[GFN1-xTB (tight binding)] monoclinic Ga2O3, (001) in-plane biaxial strain of +3%: atomic volume = 11.7 Å³ per atom [experiment: unstrained Ga2O3 (C2/m): volume 10.44 Å³/atom (273 K, diffraction)]
[PBE] PbSb (space group Fm-3m, No. 225): atomic volume = 32.5 Å³ per atom
[PBEsol] Ru4C3Si (space group R3): atomic volume = 11.3 Å³ per atom
[CHGNet 0.3.0 (machine-learned potential)] W3Ag (space group Cmmm), at 4.5 GPa: atomic volume = 16.2 Å³ per atom
[PET-OMat-S (machine-learned potential)] Ag2PbSnS4 (space group C2/m, No. 12): atomic volume = 21.5 Å³ per atom
[PBE] TiMo7 (space group Im-3m, No. 229): atomic volume = 15.7 Å³ per atom
[PBE] ZrNb (space group P21/m, No. 11): atomic volume = 20.4 Å³ per atom
[PBE] InCuGa2O4 (space group P-6m2), -1.6% biaxial strain in the (10-10) plane: atomic volume = 12.2 Å³ per atom
[MACE-MPA-0 (machine-learned potential)] Ni (space group Fm-3m), -0.8% uniaxial strain along [001]: atomic volume = 10.9 Å³ per atom [experiment: unstrained Ni (Fm-3m): volume 10.94 Å³/atom (293 K, diffraction)]
[SevenNet-0 (machine-learned potential)] ordered Hf0.5Zr0.5O2 (space group P-4m2, No. 115), ε_[110] = +1%, uniaxial: atomic volume = 11.6 Å³ per atom
[PBEsol] NdRh3C (space group Pm-3m): atomic volume = 14.2 Å³ per atom
[PET-MAD-S 1.6 (machine-learned potential)] CdScS2Cl (space group P2/m, No. 10): atomic volume = 23.0 Å³ per atom
[LDA] ZrPtS4 (space group P2/m, No. 10), (100) in-plane biaxial strain of -3%: atomic volume = 18.1 Å³ per atom
[LDA] AgZn (space group P-6m2, No. 187): atomic volume = 14.7 Å³ per atom [experiment: AgZn (Pm-3m): volume 15.72 Å³/atom (diffraction)]
[PBEsol] ordered Ge1.5Si1.5N4 (space group C2, No. 5): atomic volume = 10.5 Å³ per atom
[PBE] TlGaBi2 (space group P4/mmm, No. 123): atomic volume = 29.5 Å³ per atom